First-principles data

Ni$_{8}$AgAu (No. 10) by r2SCAN -> net moment 0.6 μB per atom
HfCdMg2 (P4/mmm) by BEEF-vdW -> bulk modulus 64 GPa
Y3Tl (Pm-3m), -0.75% biaxial strain in the (111) plane by SevenNet-0 (machine-learned potential) (remark: without LO-TO splitting) -> top optical phonon 128 cm⁻¹
AlGaSe$_{2}$Te (No. 160) by r2SCAN+D3(BJ) (remark: doubtful) -> hole mass (harmonic mean over directions) 0.453 m_e
Mg$_{4}$ZnTe$_{5}$ (No. 160) by sX-LDA -> computed smallest direct gap 2.245 eV
M'-YTaO$_{4}$ (No. 13) by MACE-MPA-0 (machine-learned potential) -> volume 13 Å³ per atom [expt.: volume = 12.22 Å³/atom (diffraction)]
Ti2Co4GaAl (P4/mmm) by MACE-MPA-0 (machine-learned potential) -> energy of formation -0.5 eV per atom
Ge$_{2}$Bi$_{2}$Se$_{5}$, two-dimensional (2D) nanosheet, under an in-plane biaxial strain of +1% by TPSS -> ionization potential 5.7 eV
HfAgZn$_{2}$ (No. 225) by PBEsol -> elastic constant C44 64.04 GPa, Poisson's ratio (Hill average) 0.349, longitudinal speed of sound in a polycrystal 4.053 km/s, transverse speed of sound in a polycrystal 1.952 km/s, elastic Debye temperature 259.3 K
Sc2OIBr (C2/m) by HSE06+D3(BJ) -> computed band gap 0.6 eV
Na$_{3}$CrH$_{6}$ (No. 12), (001) in-plane biaxial strain of -1.5% by HSE06 -> onset of strong absorption (10 per μm) 5.338 eV, reflectance at 589 nm 7.997 %, refractive index at 589 nm 1.789, extinction coefficient at 589 nm 0.000, refractive index at 193 nm 2.043, extinction coefficient at 193 nm 1.241
Ti$_{2}$V$_{3}$N$_{5}$ (No. 187) by PBEsol+DMFT -> largest lasting moment of a d shell in the paramagnet 0.204 μB, largest instantaneous moment of a d shell 1.671 μB, mass enhancement of the quasiparticles 1.259